## Ta5Rh in P4/mmm, +2% biaxial strain in the (001) plane, other dimensions held
hybrid DFT (HSE06) results
remark: without LO-TO splitting
highest optical phonon frequency at Γ: 181 cm⁻¹

## CdHg5Te6 in P3m1, +0.8% uniaxial strain along [0001]
CHGNet 0.3.0 (machine-learned potential) results
remark: without LO-TO splitting
highest optical phonon frequency at Γ: 116 cm⁻¹

## Li2Hg2PSb in R3m, rhombohedral, -1.5% uniaxial strain along [1-100]
PET-MAD-S 1.6 (machine-learned potential) results
remark: without LO-TO splitting
highest optical phonon frequency at Γ: 305 cm⁻¹

## CuAgMnSiTe4 in I-4, tetragonal
PET-OMat-S (machine-learned potential) results
remark: without LO-TO splitting
highest optical phonon frequency at Γ: 321 cm⁻¹

## CaNiCu in Imma
PET-OMat-S (machine-learned potential) results
remark: without LO-TO splitting
highest optical phonon frequency at Γ: 226 cm⁻¹

## BaNi2P2 in I4/mmm, tetragonal, +3.6% biaxial strain in the (001) plane, other dimensions held
DFT-PBEsol results
remark: without LO-TO splitting
highest optical phonon frequency at Γ: 318 cm⁻¹

## W in Pm-3n, cubic, -1.2% biaxial strain in the (110) plane
DFT-PBEsol results
remark: without LO-TO splitting
highest optical phonon frequency at Γ: 267 cm⁻¹

## BaCaTe2 in P63/mmc
DFT-PBEsol results
remark: without LO-TO splitting
highest optical phonon frequency at Γ: 205 cm⁻¹

## Cd6S5Te in Cm, monoclinic
DFT (r2SCAN) results
remark: without LO-TO splitting
highest optical phonon frequency at Γ: 292 cm⁻¹

## Cd5SnS4Te2 in P3m1, trigonal, on the lattice of Cd5ZnS4Te2
PET-OMat-S (machine-learned potential) results
remark: without LO-TO splitting
highest optical phonon frequency at Γ: 294 cm⁻¹

## RbAgH2I4 in I222, orthorhombic
optB88-vdW results
remark: without LO-TO splitting
highest optical phonon frequency at Γ: 658 cm⁻¹

## rutile VO2 in P4_2/mnm, tetragonal
vdW-DF-cx results
remark: without LO-TO splitting
highest optical phonon frequency at Γ: 699 cm⁻¹
experiment: VO2 (low-temperature phase, P21/c): highest zone-centre phonon 710 cm⁻¹ (infrared-active, E perpendicular to a_m, infrared spectroscopy)

## CrGa2 in P6/mmm
DFT (LDA) results
remark: without LO-TO splitting
highest optical phonon frequency at Γ: 257 cm⁻¹

## TiTaWGa in F-43m, cubic
hybrid DFT (HSE06) results
remark: without LO-TO splitting
highest optical phonon frequency at Γ: 250 cm⁻¹

## MgTlSb in P4/nmm, tetragonal
DFT (r2SCAN) results
remark: without LO-TO splitting
highest optical phonon frequency at Γ: 231 cm⁻¹

## ferroelectric orthorhombic HfO2, at 10 GPa
DFT-PBEsol results
remark: without LO-TO splitting
highest optical phonon frequency at Γ: 768 cm⁻¹
experiment: HfO2 (P21/c) at ambient pressure: highest zone-centre phonon 773 cm⁻¹ (Raman scattering)

## Ta2Si in I4/mcm, tetragonal, +2.4% uniaxial strain along [100], other dimensions held
MACE-MPA-0 (machine-learned potential) results
remark: without LO-TO splitting
highest optical phonon frequency at Γ: 348 cm⁻¹

## LaRu2Ge2 in I4/mmm, tetragonal
DFT-PBEsol results
remark: without LO-TO splitting
highest optical phonon frequency at Γ: 288 cm⁻¹

## MgSe in P4_2/mnm, tetragonal, -0.8% biaxial strain in the (100) plane
DFT (r2SCAN) results
remark: without LO-TO splitting
highest optical phonon frequency at Γ: 320 cm⁻¹

## Zr3Si4C7 in R3m, rhombohedral
hybrid DFT (HSE06) results
remark: without LO-TO splitting
highest optical phonon frequency at Γ: 875 cm⁻¹

## TiCd2Sn in P4/mmm
DFT (LDA) results
remark: without LO-TO splitting
highest optical phonon frequency at Γ: 229 cm⁻¹

## Cd2HgZnTe4 in P3m1, trigonal, +6.75% shear strain between [0001] and [11-20]
PET-OMAD-S (machine-learned potential) results
remark: without LO-TO splitting
highest optical phonon frequency at Γ: 177 cm⁻¹

## La2Ir2Ni in Immm, orthorhombic
hybrid DFT (HSE06) results
remark: without LO-TO splitting
highest optical phonon frequency at Γ: 243 cm⁻¹

## ScZrN in P3m1
PET-OMAD-S (machine-learned potential) results
remark: without LO-TO splitting
highest optical phonon frequency at Γ: 532 cm⁻¹

## KSeO4 in P-1, triclinic
hybrid DFT (HSE06) results
remark: without LO-TO splitting
highest optical phonon frequency at Γ: 987 cm⁻¹

## Sc2B2AlN5 in R3m, rhombohedral
DFT-PBEsol results
remark: without LO-TO splitting
highest optical phonon frequency at Γ: 819 cm⁻¹

## Li2MgCdN2 in R3m
PET-OMat-S (machine-learned potential) results
remark: without LO-TO splitting
highest optical phonon frequency at Γ: 520 cm⁻¹

## ZnO2 in Pa-3
hybrid DFT (HSE06) results
remark: without LO-TO splitting
highest optical phonon frequency at Γ: 972 cm⁻¹

## ordered ZnS0.8Te0.2 in P3m1, trigonal, -1% uniaxial strain along [1-100]
Stillinger-Weber (force field) results
remark: without LO-TO splitting
highest optical phonon frequency at Γ: 456 cm⁻¹

## NaScTe2 in P-3m1, trigonal
PET-OMAD-S (machine-learned potential) results
remark: without LO-TO splitting
highest optical phonon frequency at Γ: 252 cm⁻¹

## AlIn3P2AsSb in P1, +2% uniaxial strain along [010]
DFT (r2SCAN) results
remark: without LO-TO splitting
highest optical phonon frequency at Γ: 401 cm⁻¹

## quaternary Heusler MnCoNiSn, +1% biaxial strain in the (001) plane, other dimensions held
MACE-MPA-0 (machine-learned potential) results
remark: without LO-TO splitting
highest optical phonon frequency at Γ: 195 cm⁻¹